DFT results

SrY2CoO5 (space group Immm), spins alternating (110) planes
functional: r²SCAN
magnetic moment per atom: 0.00 μB/atom

trigonal Mn2 Sb2 Te5 (space group P-3m1), ferromagnetic (10-11) planes stacked antiferromagnetically
functional: r²SCAN
magnetic moment per atom: 0.00 μB/atom

trigonal In1 O4 Tl1 V1 (space group P-3m1)
functional: PBE+U
magnetic moment per atom: 0.00 μB/atom

hexagonal Mo1 Re1 Se4 (space group P-6m2)
functional: r2SCAN+rVV10
magnetic moment per atom: 0.17 μB/atom

rhombohedral AgCrSe2 (silver chromium diselenide) (space group R-3m)
functional: revPBE
magnetic moment per atom: 0.75 μB/atom
lab value: AgCrSe2 (hexagonal delafossite-type, polar R3m): saturation moment per atom 0.7 μB (single crystal, in a saturating field, pulsed-field magnetization)

Fe6AgSn4 (space group R-3m)
functional: PBE
magnetic moment per atom: 1.13 μB/atom

1T-manganese ditelluride
functional: rev-vdW-DF2
magnetic moment per atom: 0.95 μB/atom

cubic Fe1 Ge1 Ir1 V1 (space group F-43m)
functional: LDA
remark: not the ground state
magnetic moment per atom: 0.46 μB/atom

trigonal Fe1 Mn1 Pd9 Pt1 (space group P3m1)
functional: PBEsol
magnetic moment per atom: 0.82 μB/atom

orthorhombic Nb3 O8 V1 (space group Cmmm)
functional: HSEsol
magnetic moment per atom: 0.33 μB/atom

triclinic Co1 La5 O16 Re3 (space group P-1)
functional: PBE+U
magnetic moment per atom: 0.04 μB/atom
lab value: saturation moment per atom 0.052 μB (powder, in a saturating field, 2 K, SQUID magnetization at 5 T)

CrMn2AlN (space group P4/mmm)
functional: LDA
magnetic moment per atom: 0.42 μB/atom